First-principles data

Q: What does DFT (r2SCAN) give for Ti2Cr2CN3 in No. 35 (uniaxial strain ε = +1.5% along [001])?
A: The density of states within about 0.4 eV of the Fermi level is 0.308 states/eV per atom, the largest spin moment on one atom is 2.589 μB, the energy relative to the unstrained cell is 3.141 meV/atom and the uniaxial stress, positive in tension is 7.169 GPa.

Q: What does PBEsol0 give for AuBiTe in C2/c (+2.4% biaxial strain in the (001) plane, other dimensions held)?
A: The calculated band gap is 0.93 eV.

Q: What does MVS give for HfTaTeSSe2 in No. 6?
A: The density of states within about 0.4 eV of the Fermi level is 0.413 states/eV per atom.

Task: estimate the PET-OMAD-S (machine-learned potential) result for In2Ga2N3As in No. 156 (uniaxial strain ε = +1.6% along [0001]).
Answer: energy relative to the unstrained cell 2.207 meV/atom and uniaxial stress, positive in tension 2.724 GPa

Task: estimate the MS-B86bl result for scrutinyite-type SnO2.
Answer: volume 12.2 Å³ per atom
As measured, SnO2 (P42/mnm) has a volume of 11.92 Å³/atom (diffraction).

Task: estimate the DFT (PBEsol) result for PdCuSn6 in No. 2.
Answer: lowest optical phonon at the zone centre (negative if imaginary) 37.32 cm⁻¹

Q: What does SCAN give for Y2AuMg in No. 225 (+1% isotropic strain within the (111) plane)?
A: The density of states within about 0.2 eV of the Fermi level is 0.693 states/eV per atom and the mean Fermi velocity is 4.135 10⁵ m/s.

Q: What does PBEsol+SOC give for LiMgPdSn-type CrFeCoGe?
A: The net moment is 0.75 μB per atom.
In experiments on CrFeCoGe (F-43m), the saturation moment per atom is 0.7625 μB (polycrystal, 1.8 K, VSM).

Q: What does DFT (r2SCAN) give for MgGa2Se4 in R3m?
A: The energy of formation is -0.79 eV per atom.

Q: What does DFT (r2SCAN) give for L12 Pd3Sn ((111)-plane biaxial strain: +3%, cell clamped out of plane)?
A: The energy relative to the unstrained cell is 30.85 meV/atom and the mean in-plane stress, positive in tension is 9.380 GPa.

Q: What does vdW-DF2 give for CdTe in No. 194 (at a pressure of 4 GPa)?
A: The reflectance at 589 nm is 33.57 %, the refractive index at 589 nm is 3.555, the extinction coefficient at 589 nm is 0.811, the refractive index at 193 nm is 1.208 and the extinction coefficient at 193 nm is 1.916.
Measurements on CdTe (F-43m) at ambient pressure find a refractive index of 2.6 (approximate).

Task: estimate the hybrid DFT (HSE06) result for Sr2CoAl in R3m.
Answer: volume 31.6 Å³ per atom

Q: What does PET-OMat-S (machine-learned potential) give for Zn2HgS2Te in No. 119?
A: The volume is 25.4 Å³ per atom.

Q: What does r2SCAN-L give for Ga3Ge2 in No. 166?
A: The calculated band gap is 0.00 eV.

Q: What does DFT (PBEsol) give for Ir3Co2 in Cmmm?
A: The lowest optical phonon at the zone centre (negative if imaginary) is 110.4 cm⁻¹.

Q: What does MS2 give for MgZrTe2 in No. 194 (at a pressure of 2 GPa) (remark: doubtful: the gap is so narrow that the bands may be inverted)?
A: The hole mass (harmonic mean over directions) is 0.612 m_e.

Q: What does vdW-DF2 give for Ta3Mo5 in No. 44?
A: The density of states within about 0.2 eV of the Fermi level is 0.499 states/eV per atom.

Q: What does PBEsol+D3(BJ) give for SbGa3P4 in No. 156?
A: The volume is 22.1 Å³ per atom.

Q: What does DFT (r2SCAN) give for TaCoGe2 in No. 129?
A: The energy of formation is -0.17 eV per atom.

Task: estimate the DFT (PBEsol) result for GdFeGe2 in Cmcm.
Answer: density 8.441 g/cm³, mean distance to the nearest neighbour 2.487 Å, lattice constant a 4.126 Å, lattice constant b 16.52 Å, lattice constant c 4.138 Å and mean distance from the Gd site to its 15 nearest neighbours 3.166 Å

Q: What does mBEEF give for TaHf7N4 in No. 156 (+1.6% isotropic strain within the (0001) plane)?
A: The density of states within about 0.4 eV of the Fermi level is 0.541 states/eV per atom.

Q: What does rMGGAC give for C7H5IO2 in No. 4 (at a pressure of 1.5 GPa)?
A: The hole mass (harmonic mean over directions) is 1.519 m_e.

Task: estimate the rev-vdW-DF2 result for S in C2/c (at 6 GPa).
Answer: volume 19.3 Å³ per atom
In experiments on S (C2/c) at ambient pressure, the volume is 24.55 Å³/atom (163 K, diffraction).

Task: estimate the DFT (r2SCAN) result for LaAgInGa2 in No. 44 (cell parameters taken from LaCuInGa2).
Answer: density of states within about 0.2 eV of the Fermi level 0.269 states/eV per atom